DFT results

Calculations on WAs (space group Pnma) with MGGAC yield a N(E) within ~0.2 eV of EF of 0.388 states/eV per atom. Calculations on manganese diboride (space group P6/mmm) (on the lattice of NbB2) with hybrid DFT (HSE06) yield a net magnetization of 1.34 μ_B/atom. Experiment gives unstrained MnB2 (AlB2 type, P6/mmm) a saturation moment per atom of 0.0833 μB (bulk magnetic measurements). Calculations on alpha-AgGaO2 (space group R-3m) with hybrid DFT (HSE06) (remark: doubtful) yield a hole conductivity effective mass (directional harmonic mean) of 0.692 m_0. With DFT (LDA), we obtain for C10H10Cl2HgN6O2 (space group P-1) (remark: doubtful) an effective mass of electrons of 5.21 m_0. Calculations on copper aluminate (space group Fd-3m) (-0.5% uniaxial strain along [001]) with MVS yield a N(E) within ~0.4 eV of EF of 0.415 states/eV per atom, a spin polarization near EF of -99.56 % and a maximum site-projected spin moment of 0.672 μ_B. With PBEsol+SOC, we obtain for Mn2PbAl (space group P4/mmm) (remark: doubtful: the cells may differ in a second way, such as a distortion that only some of them made, so their differences needn't come from the stated change) a maximum site-projected spin moment of 2.938 μ_B. With DFT (LDA), we obtain for TiO2 (space group Fd-3m) a θD from elastic constants of 355.8 K. Experiment gives TiO2 (P42/mnm) a Debye temperature of 781 K (from elastic constants, from Voigt-Reuss-Hill speeds of measured elastic constants). With DFT (PBEsol), we obtain for MnRh2Al4 (space group R-3m) a density ρ of 6.027 g cm⁻³, an average nearest-neighbour interatomic distance of 2.502 angstrom, a cell parameter a of 4.195 angstrom, a lattice parameter c of 19.99 angstrom and an average distance from the Rh site to its 11 nearest neighbors of 2.643 angstrom.